| Formula | Space group | Case | Functional | Remark | Result | lab value |
|---|---|---|---|---|---|---|
| α-NaFeO2-type HfN2Sr | - | (0001)-plane biaxial strain: -1% | PBEsol on HSE06 bands + SOC | - | electron mobility at 300 K (mean over directions) 364.9 cm²/(V s); electron mobility at 300 K (in the strained plane, on average) 368.6 cm²/(V s); electron mobility at 300 K (normal to the strained plane) 357.4 cm²/(V s); hole mobility at 300 K (mean over directions) 169.4 cm²/(V s); hole mobility at 300 K (in the strained plane, on average) 209.7 cm²/(V s); hole mobility at 300 K (normal to the strained plane) 88.85 cm²/(V s) | - |
| AuKSe2 | P4/mbm | (100)-plane biaxial strain: -3% | r2SCAN meta-GGA | without LO-TO splitting | top optical phonon 233 cm-1 | unstrained AuKSe2 (P4/mbm): highest zone-centre phonon = 231 cm⁻¹ (far-infrared absorption) |